Within PBE, ordered SrSe₀.₅S₀.₅ (P4/mmm, #123) is found to have a modulus of rigidity (Hill average) of 29.51 GPa, a Hill-averaged Young's modulus of 72.51 GPa, an ω_max(Γ) of the simulation cell of 177.8 cm⁻¹, a formation energy referenced to the Fm3̄m phases of SrS and SrSe of 14.43 meV atom⁻¹, a νH of 0.229 and a polycrystalline P-wave velocity of 4.564 km s⁻¹. galena (PbS) (Fm3̄m, #225) (under 3 GPa pressure) was studied in PBEsol (remark: without LO-TO splitting), where its highest Γ-point phonon frequency equals 101 cm⁻¹. When PbS (Fm-3m) at ambient pressure is measured, the highest zone-centre phonon is 65.04 cm⁻¹ (300 K, zone-centre TO phonon). Within PBEsol, AgZr₂ (I4/mmm, #139) (+1.5% biaxial strain parallel to (001)) is found to have a ρ0λ within the basal plane of 16.65 10⁻¹⁶ Ω m², a product of resistivity and electron mean free path along the c direction of 14.94 10⁻¹⁶ Ω m², a ΔE vs. the undeformed cell of 1.814 meV atom⁻¹ and a mean in-plane stress (negative in compression) of 1.169 GPa. Within PET-OMAD-S (machine-learned potential), β-cristobalite-type GeO₂ (I4̄2d, #122) (remark: without LO-TO splitting) is found to have a highest Γ-point phonon frequency of 890 cm⁻¹. Measurements on GeO2 (rutile, P42/mnm) find a highest zone-centre phonon of 870 cm⁻¹ (single crystal, nonpolarized backscattering Raman). Within PBE, ordered Al₀.₂₅In₀.₇₅N (Cm, #8) is found to have a V/N of 14.6 Å^3/atom. ordered Ga₀.₇₅Al₀.₂₅P (I4̄2m, #121) was studied in PBEsol, where its V/N equals 20.2 Å^3/atom. Within PBE, Al₂Mo₃Ti₃ (R32, #155) (remark: doubtful: it includes the strain energy of another functional's geometry) is found to have a ΔEf of -0.25 eV/atom. Within PET-OMAD-S (machine-learned potential), Ir₃Pd (Pm3̄m, #221) is found to have a modulus of rigidity (Hill average) of 164.4 GPa, a Hill-averaged Young's modulus of 422.7 GPa, an ω_max(Γ) of the simulation cell of 216.8 cm⁻¹, an enthalpy of mixing ΔH_mix with respect to pure Fm3̄m palladium and Fm3̄m iridium of 164.1 meV atom⁻¹, a νH of 0.286 and a polycrystalline P-wave velocity of 5.224 km s⁻¹. PS₃Y₄ (Pm3̄m, #221) was studied in PBEsol, where its polycrystalline shear wave velocity equals 3.507 km s⁻¹ and its Debye characteristic temperature from elastic data equals 422.2 K. Within Stillinger-Weber (force field), zinc-blende SeZn (F4̄3m, #216) (under 0.5 GPa pressure) is found to have a V/N of 22.6 Å^3/atom. In the lab, SeZn (F-43m) at ambient pressure shows a volume of 22.76 Å³/atom (diffraction). Within PBEsol, AsGaIn₂Sb₂ (I4̄m2, #119) is found to have a single-crystal elastic constant C44 of 32.86 GPa, a νH of 0.282, a hardness (Vickers, empirical estimate) of 3.800 GPa, a polycrystalline P-wave velocity of 3.841 km s⁻¹, a polycrystalline shear wave velocity of 2.116 km s⁻¹ and a Debye characteristic temperature from elastic data of 224.9 K. Within PBEsol, rock-salt HfC (Fm-3m) is found to have a ρ(300 K) of 13.5 μΩ cm. In experiments on HfC (Fm-3m), the resistivity is 40 μΩ cm (ceramic).